DFT results

Within PBE+D3(BJ), trigonal Te [P3121] (at 8 GPa) (remark: without LO-TO splitting) is found to have a maximum zone-center phonon frequency (no LO-TO splitting) of 131 cm-1. As measured, Te (crystalline tellurium (helical chains), P3121) at ambient pressure has a highest zone-centre phonon of 144 cm⁻¹ (Raman spectroscopy).
In2GaAlS6 (indium gallium aluminum sulfide) [P-6m2, hexagonal] (2 GPa) was studied in DFT (PBEsol) (remark: without LO-TO splitting), where its maximum zone-center phonon frequency (no LO-TO splitting) equals 460 cm-1.
Within DFT-LDA, CsNaMgSe2 (cesium sodium magnesium selenide) [P-4m2, tetragonal] (remark: without LO-TO splitting) is found to have a maximum zone-center phonon frequency (no LO-TO splitting) of 263 cm-1.
lithium hexafluoroaurate [R-3, rhombohedral] ((0001) in-plane biaxial strain of -0.8%) was studied in SevenNet-0 (machine-learned potential) (remark: without LO-TO splitting), where its maximum zone-center phonon frequency (no LO-TO splitting) equals 572 cm-1.
Within PET-OMAD-S (machine-learned potential), indium tantalate [I41/amd, tetragonal] (remark: without LO-TO splitting) is found to have a maximum zone-center phonon frequency (no LO-TO splitting) of 875 cm-1. As measured, InTaO4 (P2/c) has a highest zone-centre phonon of 829 cm⁻¹ (powder, Raman scattering).
γ-MoC [P-6m2] was studied in DFT (PBEsol) (remark: without LO-TO splitting), where its maximum zone-center phonon frequency (no LO-TO splitting) equals 615 cm-1.
Within SevenNet-0 (machine-learned potential), SnTi2O6 (tin titanium oxide) [C222, orthorhombic] (remark: without LO-TO splitting) is found to have a maximum zone-center phonon frequency (no LO-TO splitting) of 930 cm-1.
Within GFN1-xTB (tight binding), 2H-indium arsenide ((0001) in-plane biaxial strain of +1%) (remark: without LO-TO splitting) is found to have a maximum zone-center phonon frequency (no LO-TO splitting) of 229 cm-1. In the lab, InAs (P63mc) shows a highest zone-centre phonon of 217.2 cm⁻¹ (nanostructure, 78 K, Raman scattering).
Within DFT (PBE), a freestanding sheet of niobium diselenide (isotropic in-plane strain of +2.4%) (remark: without LO-TO splitting) is found to have a maximum zone-center phonon frequency (no LO-TO splitting) of 266 cm-1.
2H delafossite copper indium oxide ((0001) in-plane biaxial strain of +3.6%) was studied in PET-OMAD-S+D3(BJ) (machine-learned potential) (remark: without LO-TO splitting), where its maximum zone-center phonon frequency (no LO-TO splitting) equals 714 cm-1. In the lab, unstrained CuInO2 (3-layer polytype, R-3m) shows a highest zone-centre phonon of 678 cm⁻¹ (powder, Raman).
Within PET-OMat-S (machine-learned potential), Cd2STe [P-4m2] (remark: without LO-TO splitting) is found to have a maximum zone-center phonon frequency (no LO-TO splitting) of 221 cm-1.
tetragonal rutile tin dioxide ((001) in-plane biaxial strain of -1.5%) was studied in PW91 (remark: without LO-TO splitting), where its maximum zone-center phonon frequency (no LO-TO splitting) equals 725 cm-1. When unstrained SnO2 (rutile (cassiterite), P42/mnm) is measured, the highest zone-centre phonon is 773 cm⁻¹ (Raman).
Within MACE-MPA-0 (machine-learned potential), the Mn-Fe-Pt-Ni compound Mn2FePtNi12 [Pmmm, orthorhombic] (remark: without LO-TO splitting) is found to have a maximum zone-center phonon frequency (no LO-TO splitting) of 251 cm-1.
Within SevenNet-l3i5 (machine-learned potential), lutetium tantalate [Pmn21, orthorhombic] (remark: without LO-TO splitting) is found to have a maximum zone-center phonon frequency (no LO-TO splitting) of 938 cm-1.
GeSi4C5 [P3m1, trigonal] was studied in MACE-MPA-0 (machine-learned potential) (remark: without LO-TO splitting), where its maximum zone-center phonon frequency (no LO-TO splitting) equals 845 cm-1.
Within MACE-MPA-0+D3(BJ) (machine-learned potential), Zn5C2Te [P-62m, hexagonal] (remark: without LO-TO splitting) is found to have a maximum zone-center phonon frequency (no LO-TO splitting) of 617 cm-1.
Ba2ZrSnO6 (barium zirconium tin oxide) [P4/mmm, tetragonal] was studied in DFT (PBEsol) (remark: without LO-TO splitting), where its maximum zone-center phonon frequency (no LO-TO splitting) equals 751 cm-1.
the Li-Cd compound LiCd [Fd-3m, cubic] (lattice fixed to that of LiAl) was studied in r2SCAN meta-GGA (remark: without LO-TO splitting), where its maximum zone-center phonon frequency (no LO-TO splitting) equals 389 cm-1.
Within DFT (PBEsol), W3MoO12 (tungsten molybdenum oxide) [Pmm2, orthorhombic] (remark: without LO-TO splitting) is found to have a maximum zone-center phonon frequency (no LO-TO splitting) of 1025 cm-1.
Ac2ZnSn [Fm-3m] (-0.5% biaxial strain in the (001) plane) was studied in r2SCAN meta-GGA (remark: without LO-TO splitting), where its maximum zone-center phonon frequency (no LO-TO splitting) equals 112 cm-1.
Within SevenNet-0 (machine-learned potential), Y2InGaO6 (yttrium indium gallium oxide) [P-6m2, hexagonal] (remark: without LO-TO splitting) is found to have a maximum zone-center phonon frequency (no LO-TO splitting) of 666 cm-1.
YAu2P2 (yttrium gold phosphide) [I4/mmm, tetragonal] was studied in SevenNet-l3i5 (machine-learned potential) (remark: without LO-TO splitting), where its maximum zone-center phonon frequency (no LO-TO splitting) equals 341 cm-1.
AlB2-type ThAl2 (uniaxial [0001] strain of -1.2%) was studied in MACE-MPA-0 (machine-learned potential) (remark: without LO-TO splitting), where its maximum zone-center phonon frequency (no LO-TO splitting) equals 379 cm-1.
Within DFT (PBEsol), Al4PAs2Sb [P3m1, trigonal] (remark: without LO-TO splitting) is found to have a maximum zone-center phonon frequency (no LO-TO splitting) of 429 cm-1.
Within DFT (PBEsol), Ba2HfO4 (barium hafnium oxide) [I4/mmm, tetragonal] (remark: without LO-TO splitting) is found to have a maximum zone-center phonon frequency (no LO-TO splitting) of 544 cm-1.
La2NiVO6 [P4/mmm] was studied in PET-OMat-S (machine-learned potential) (remark: without LO-TO splitting), where its maximum zone-center phonon frequency (no LO-TO splitting) equals 714 cm-1.
Li4H3O3Br [P21/m, monoclinic] was studied in DFT (PBE) (remark: without LO-TO splitting), where its maximum zone-center phonon frequency (no LO-TO splitting) equals 3670 cm-1.
Within PET-OMAD-S (machine-learned potential), PbMgSeTe [P3m1, trigonal] (remark: without LO-TO splitting) is found to have a maximum zone-center phonon frequency (no LO-TO splitting) of 270 cm-1.
Within MACE-MPA-0+D3(BJ) (machine-learned potential), LaScAl2O6 (lanthanum scandium aluminum oxide) [P4/mmm, tetragonal] (remark: without LO-TO splitting) is found to have a maximum zone-center phonon frequency (no LO-TO splitting) of 880 cm-1.
Within DFT (PBE), the Li-Pd-Ga compound Li2PdGa [F-43m, cubic] (remark: without LO-TO splitting) is found to have a maximum zone-center phonon frequency (no LO-TO splitting) of 405 cm-1.
Within r2SCAN meta-GGA, potassium chromate [Cmcm, orthorhombic] (remark: without LO-TO splitting) is found to have a maximum zone-center phonon frequency (no LO-TO splitting) of 964 cm-1.
MgAg2In [Fm-3m] was studied in DFT (PBE) (remark: without LO-TO splitting), where its maximum zone-center phonon frequency (no LO-TO splitting) equals 188 cm-1.